DFT results

Crystal, Symmetry, System, Functional, Remark, Result, experiment
MoFeP, Pnma, +0.5% strain applied along the [001] axis, DFT (PBEsol), -, "density of states within about 0.4 eV of the Fermi energy 0.810 states/eV per atom; E_strained − E_unstrained 0.342 meV atom⁻¹; uniaxial stress (+ tensile, − compressive) 2.042 GPa", -
Gd2GeMoO8, I-4, -, PBE+U, -, maximum local spin moment 6.840 μB, -
lanthanum scandium oxide, P3m1, pressurized to 4.5 GPa, r2SCAN meta-GGA, -, volume change -3.368 %, -
CuCoSeTe, -, "nanosheet, lattice fixed to that of FeCoSeTe", DFT (PBE), -, average nearest-neighbor distance 2.438 Å; thickness excluding van der Waals radii 3.269 Å; mean distance between the copper site and the 8 closest atoms 2.576 Å, -
LiAg2In, Fm-3m, on the lattice of LiAg2Ge, DFT-LDA, -, density of states within about 0.2 eV of the Fermi energy 0.243 states/eV per atom; ⟨v_F⟩ 13.57 10⁵ m/s, -
Cu3Au-type PtNi3, -, -, WC, -, density of states within about 0.2 eV of the Fermi energy 1.582 states/eV per atom; spin polarisation in the vicinity of the Fermi level -67.65 %; maximum local spin moment 0.746 μB, -
Mg4HfSnO8, P2/m, -, SevenNet-l3i5 (machine-learned potential), -, bulk elastic modulus 131 GPa, -
Zr2TiS3Se3, P3m1, -, MACE-MPA-0+D3(BJ) (machine-learned potential), -, formation energy from the elements -1.41 eV/atom, -
rutile titania, P42/mnm, +0.5% (001) biaxial strain, MACE-MPA-0 (machine-learned potential), -, atomic volume 10.8 Å³/atom, unstrained TiO2 (P42/mnm): volume 10.40 Å³/atom (diffraction)
Hg3SSeTe, P3m1, -, PET-MAD-S 1.6 (machine-learned potential), without LO-TO splitting, maximum zone-center phonon frequency (no LO-TO splitting) 245 cm-1, -
La2FeAlO6, P4/mmm, -, CHGNet 0.3.0 (machine-learned potential), -, elastic tensor component C44 81.17 GPa; isotropic Poisson ratio (VRH) 0.299; polycrystalline longitudinal sound velocity 6.560 km/s; transverse wave speed c_T in a polycrystalline solid 3.510 km/s; θ_D from elastic constants 514.6 K, -
Ba2NF, P-3m1, -, r2SCAN meta-GGA, -, formation energy from the elements -2.00 eV/atom, -
cubic magnesium dioxide, -, -, DFT-LDA, -, atomic volume 9.1 Å³/atom, -
ordered Ta0.5Nb0.5MoAl6, Pmmm, +3% (001) biaxial strain, DFT (PBEsol), -, density of states within about 0.4 eV of the Fermi energy 0.415 states/eV per atom; E_strained − E_unstrained 24.92 meV atom⁻¹; mean in-plane stress σ_∥ (positive = tensile) 8.359 GPa, -
β-Si3N4, P63/m, at 2 GPa, DFT (PBE), -, calculated E_g 4.28 eV, Si3N4 (amorphous) at ambient pressure: band gap 4.8 eV (photoelectron spectroscopy)
trigonal trimagnesium diarsenide, -, -, DFT (PBE), -, bulk elastic modulus 53 GPa, -
Hf3SnO8, Amm2, -, r2SCAN meta-GGA, -, calculated E_g 3.68 eV, -
MnCoPdNi, Pmm2, "(010) biaxial strain, ε_∥ = +2%, ε_⊥ = 0", WC, -, net magnetic moment μ 1.56 Bohr magnetons per atom, -
SiSSe, P3m1, -, DFT-LDA, -, atomic volume 19.0 Å³/atom, -
B4N2AsP, P1, +2% strain applied along the [001] axis, GFN1-xTB (tight binding), -, "density of states within about 0.2 eV of the Fermi energy 0.217 states/eV per atom; E_strained − E_unstrained 2.283 meV atom⁻¹; uniaxial stress (+ tensile, − compressive) 3.700 GPa", -
La3ScO6, Amm2, -, HSE06 hybrid DFT, -, calculated E_g 5.19 eV, -
KLaRu2Se6, P4/mmm, -, DFT (PBEsol), doubtful: it includes the strain energy of another functional's geometry, formation energy from the elements -0.58 eV/atom, -
SrAl2Si2, P-3m1, -, PBE+D3, -, density of states within about 0.2 eV of the Fermi energy 0.113 states/eV per atom, -
ZrS2, P21/c, -, mBJ, -, calculated E_g 1.12 eV, ZrS2 (P-3m1): band gap 1.68 eV (n-type)
Mg6Zn2PN, P4/mmm, -, PET-OMat-S (machine-learned potential), -, VRH shear modulus G 24.80 GPa; polycrystalline Young's modulus (Hill) 63.86 GPa; elastic tensor component C11 101.0 GPa; elastic tensor component C12 23.64 GPa; elastic tensor component C13 23.53 GPa; elastic tensor component C33 107.2 GPa, -
Sn5S9Se, P3m1, -, PBE+D3(BJ), -, atomic volume 22.8 Å³/atom, -
SnMgSeTe, P3m1, lattice fixed to that of PbMgSeTe, RPBE, -, hole eff. mass (directional harmonic avg.) 0.489 mₑ, -
Pb2ZrTiO6, I4mm, "+2% uniaxial strain along [100], other dimensions held", DFT (PBE), -, "E_strained − E_unstrained 3.659 meV atom⁻¹; uniaxial stress (+ tensile, − compressive) 4.333 GPa", -
ordered W0.5Mo0.5O3, P4/mmm, pressurized to 4 GPa, DFT (PBEsol), -, atomic volume 13.5 Å³/atom, -
Bi4Sb2S9, -, nanosheet, DFT (PBE), -, electron band mass 0.16 mₑ, -
aluminium nitride, Fm-3m, "(110) biaxial strain, ε_∥ = -4.5%, ε_⊥ = 0", HSE06 hybrid DFT, -, calculated minimum direct energy gap 8.187 eV, "AlN (F-43m): smallest direct gap 5.93 eV (film, spectroscopic ellipsometry)"
Cs2FeS2, Ibam, -, PET-OMat-S (machine-learned potential), -, formation energy from the elements -0.84 eV/atom, -